Computed values

Neutral silver on the indium site in chalcopyrite AgInSe₂ (space group I4̄2d) (32-atom cell, from the pure elements) was studied in GGA-PBE (remark: doubtful: it includes the strain energy of another functional's geometry), where its E_f equals 1.95 eV.

Within r2SCAN meta-GGA, a (010)-oriented surface of Ge₂BiSbTe₅ (space group Cm) (6.1 Å film) is found to have a VBM depth below vacuum of 4.51 eV.

Within GGA-PBE, a (112̄0)-oriented surface of Ag-In-Sn compound AgInSn (space group P3m1) (5.1 Å film) is found to have a D(E) averaged from about 0.2 eV below to about 0.2 eV above EF of 0.522 states/eV per atom.

Within RPBE, a (0001)-oriented surface of quartz-type GeO₂ (9.6 Å film) is found to have an EA of 4.80 eV.

wurtzite InSb (space group P6₃mc) was studied in r2SCAN meta-GGA, where its average volume per atom equals 35.2 A^3/atom. In experiments on InSb (F-43m), the volume is 33.98 Å³/atom (diffraction).

Within HSE06@PBE, a (11-20) film of MgCdS2 (about 8 Å thick ({110} on the underlying cubic axes), with Se for the outermost S) is found to have a VBM depth below vacuum of 6.59 eV.

A two-dimensional crystal of α-SnSe (1 layer) was studied in rev-vdW-DF2 (remark: doubtful), where its cleaving energy equals 0.49 J/m2.

A (112̄0)-oriented surface of gallium indium arsenide GaIn₃As₄ (space group R3m) (10.8 Å film) was studied in HSE06+D3(BJ)-ATM, where its calculated smallest valence-to-conduction band gap at the same k-point equals 1.220 eV. As measured, bulk In0.75Ga0.25As (alloy, F-43m) has a band gap of 0.57 eV (12 K, band-to-band photoluminescence peak).

Within GGA-PBEsol, a (112̄0)-oriented surface of rubidium cadmium arsenide RbCd₄As₃ (space group R3̄m) (11.2 Å film) is found to have a D(E) averaged from about 0.2 eV below to about 0.2 eV above EF of 0.075 states/eV per atom.

Within GGA-PBEsol, a (0001)-oriented surface of ilmenite-type LiTaO₃ (19.3 Å film) (remark: doubtful: it includes the strain energy of another functional's geometry) is found to have a surface energy σ of 0.36 J/m2.

Cr substituting for Mo in WMoPt2 (space group Pmm2) (1 in 8) was studied in r2SCAN meta-GGA, where its D(E) averaged from about 0.4 eV below to about 0.4 eV above EF equals 0.604 states/eV per atom.

Within r²SCAN+D3(BJ), oxygen substituting for nitrogen in h-ScN (space group P6₃/mmc) (1 in 16) is found to have a substitution energy E_sub of -2.62 eV.

A neutral vacant aluminum site in Zn-Al compound ZnAl (space group R3̄m) (50-atom cell) was studied in GGA-PBE (remark: doubtful: the k-mesh, or the interpolation on it, may be too coarse), where its D(E) averaged from about 0.4 eV below to about 0.4 eV above EF equals 0.349 states/eV per atom.

Within PBE+D3(BJ), a two-dimensional crystal of Bi₄SSe₅ (space group Pm) (2 layers) (remark: doubtful) is found to have an EA of 4.99 eV.

Neutral copper at an interstitial site in indium gallium nitride InGa₂N₃ (space group I4̄m2) (under +2% of biaxial strain in the (001) plane (on the ordered crystal's own axes), 30-atom cell) was studied in GGA-PBEsol, where its greatest distance moved by any host atom equals 0.136 Å.

Within GGA-PBE, Si₃Ge₃N₈ (space group Pm) is found to have a cell length a of 7.866 Å, a cell length b of 3.014 Å and a c lattice constant of 7.896 Å.